trigonal Ga₄NPAs₂ (space group P3m1) was studied in PBEsol, where its volume equals 19.1 Å³/atom.

Within rev-vdW-DF2, hexagonal PtMo₂Se₂Te₄ (space group P6̄m2) ((0001) plane strained biaxially by -1%) is found to have a volume of 24.7 Å³/atom.

monoclinic MgGeIn₂Sb₂O₈ (space group Cm) was studied in r²SCAN, where its density equals 5.321 g/cm³, its mean distance to the nearest neighbour equals 1.965 Å, its lattice constant a equals 11.03 Å, its lattice constant b equals 6.495 Å, its lattice constant c equals 7.584 Å and its β of the conventional cell equals 126.7 °.

CrSi (space group P213) (-3% uniaxial strain along [110]) was studied in BEEF-vdW, where its volume equals 11.9 Å³/atom. When unstrained CrSi (P213) is measured, the volume is 12.33 Å³/atom (diffraction).

monoclinic Sc₃PTe₂ (space group C2/c) was studied in r²SCAN, where its energy of formation equals -1.46 eV/atom.

triclinic HfNb₃In₂ (space group P1) ((001) plane strained biaxially by -1%) was studied in HSE06, where its volume equals 19.4 Å³/atom.

Within r²SCAN, tetragonal Sr₂CuMn₃P₄ (space group P4̄m2) is found to have a density of 4.616 g/cm³, a mean distance to the nearest neighbour of 2.641 Å, a lattice constant a of 4.438 Å, a lattice constant c of 9.633 Å and a mean distance from the Mn site to its first shell of neighbours of 2.484 Å.

tetragonal Ba₂ZnF₆ (space group I4/mmm) ((110) plane strained biaxially by -3%) was studied in r²SCAN, where its energy relative to the unstrained cell equals 8.869 meV/atom and its mean in-plane stress, positive in tension equals -2.947 GPa.

Within CHGNet 0.3.0 (machine-learned potential), tetragonal TaNbMo₈ (space group P4/m) ((100) plane strained biaxially by +0.5%) is found to have an energy relative to the unstrained cell of 0.473 meV/atom and a mean in-plane stress, positive in tension of 0.892 GPa.

monoclinic FePd₄Ni₄ (space group C2/m) ((100) biaxial strain, ε_∥ = +2%, ε_⊥ = 0) was studied in HSE06 (remark: doubtful: the cells may be in different spin or electronic states, so their differences needn't come from the stated change), where its density of states within about 0.2 eV of the Fermi level equals 0.282 states/eV per atom, its spin polarisation near the Fermi level equals -43.27 % and its largest spin moment on one atom equals 3.617 μB.

monoclinic PbCrF₄ (space group C2/m) was studied in PBEsol, where its net moment equals 0.67 μB/atom.

In5AlP2As4 (space group P4mm) (-2% uniaxial strain along [110]) was studied in PET-OMat-S (machine-learned potential), where its volume equals 22.6 Å³/atom.

Hf2WV2Se10 (space group P-3m1) was studied in HSE06, where its calculated band gap equals 0.00 eV.

Within LDA, tetragonal SrPbBi₂ (space group P4/mmm) is found to have an energy of formation of -0.50 eV/atom.

VNb9 (space group P4/mmm) was studied in GFN1-xTB (tight binding), where its lowest optical phonon at the zone centre (negative if imaginary) equals 44.29 cm⁻¹.

orthorhombic BaCa₂Al (space group Cmcm) was studied in HSE06, where its density of states within about 0.2 eV of the Fermi level equals 0.732 states/eV per atom, its shear modulus (Hill average) equals 12.14 GPa, its Young's modulus (Hill average) equals 30.41 GPa, its Poisson's ratio (Hill average) equals 0.252, its longitudinal speed of sound in a polycrystal equals 3.830 km/s and its transverse speed of sound in a polycrystal equals 2.205 km/s.